DFT results

According to rMGGAC, L12 Cu3Pt (+1% [110] uniaxial strain) (remark: doubtful: the run may have ended in a false, metastable or unconverged electronic or spin state) has an electronic DOS in a window of about ±0.2 eV centered on the Fermi energy of 0.441 states/eV per atom and an average band velocity magnitude at E_F of 6.009 10⁵ m/s.
At the WC level, Ir3Nb [P63/mmc, No. 194] (constrained to the WIr3 lattice) (remark: doubtful) shows an electronic DOS in a window of about ±0.2 eV centered on the Fermi energy of 0.346 states/eV per atom.
According to SOGGA, Co4IrNb [F-43m, No. 216] has an electronic DOS in a window of about ±0.2 eV centered on the Fermi energy of 1.599 states/eV per atom, a spin polarisation near the Fermi level of -56.82 % and a maximum site-projected spin moment of 1.321 Bohr magnetons.
At the HSE06 level, In5Al [C2/m] (remark: doubtful: it relaxed to a cell whose proportions differ from the given one's by over 8%) shows an electronic DOS in a window of about ±0.2 eV centered on the Fermi energy of 0.378 states/eV per atom.
At the LDA level, KCu4S3 [P4/mmm] shows an electronic DOS in a window of about ±0.2 eV centered on the Fermi energy of 0.413 states/eV per atom.
According to LDA, GeHf3C3Sn [Pmm2] has an electronic DOS in a window of about ±0.2 eV centered on the Fermi energy of 0.461 states/eV per atom.
According to OFR2, AlGa2PSb2 [I-4m2, No. 119] has an electronic DOS in a window of about ±0.2 eV centered on the Fermi energy of 0.370 states/eV per atom.
According to HSE06, Ir2Nb3Ta3 [R32, No. 155] has an electronic DOS in a window of about ±0.2 eV centered on the Fermi energy of 0.318 states/eV per atom.
According to r²SCAN, Al4NbZr [F-43m, No. 216] has an electronic DOS in a window of about ±0.2 eV centered on the Fermi energy of 0.373 states/eV per atom, a direction-averaged ω_p of 3.955 eV and a direction-averaged ρλ of 17.80 10⁻¹⁶ Ω m².
According to LDA, Sc2CdSi2 [P4/mbm] has an electronic DOS in a window of about ±0.2 eV centered on the Fermi energy of 0.354 states/eV per atom.
According to LDA, InPt2Ti [Fm-3m, No. 225] (constrained to the TiNi2In lattice) has an electronic DOS in a window of about ±0.2 eV centered on the Fermi energy of 0.731 states/eV per atom and an average band velocity magnitude at E_F of 3.852 10⁵ m/s.
According to PBEsol, VB3 [C2/m, No. 12] has an electronic DOS in a window of about ±0.2 eV centered on the Fermi energy of 0.181 states/eV per atom, a polycrystalline shear modulus in the Voigt-Reuss-Hill approximation of 249.1 GPa, an E_Hill of 575.9 GPa, a ν_VRH of 0.156, an aggregate compressional wave velocity V_P of 11.59 km/s and a polycrystalline shear wave velocity of 7.399 km/s.
According to LDA, GaNi3La2 [P-6m2, No. 187] has an electronic DOS in a window of about ±0.2 eV centered on the Fermi energy of 0.847 states/eV per atom.
According to PBEsol, NbTiCN [R-3m, No. 166] has an electronic DOS in a window of about ±0.2 eV centered on the Fermi energy of 0.349 states/eV per atom, a polycrystalline shear modulus in the Voigt-Reuss-Hill approximation of 198.9 GPa, an E_Hill of 487.9 GPa, a second-order elastic constant C11 of 559.4 GPa, a second-order elastic constant C12 of 156.7 GPa and a second-order elastic constant C13 of 180.8 GPa. In experiments on NbTiCN (alloy, Fm-3m), the Young's modulus is 460 GPa (sound velocity).
According to HSE06, InMoHf2 [P4/mmm, No. 123] (P = 2 GPa) has an electronic DOS in a window of about ±0.2 eV centered on the Fermi energy of 0.378 states/eV per atom and an average band velocity magnitude at E_F of 5.231 10⁵ m/s.
At the SCAN level, SnZr3 [P63/mmc, No. 194] shows an electronic DOS in a window of about ±0.2 eV centered on the Fermi energy of 0.811 states/eV per atom.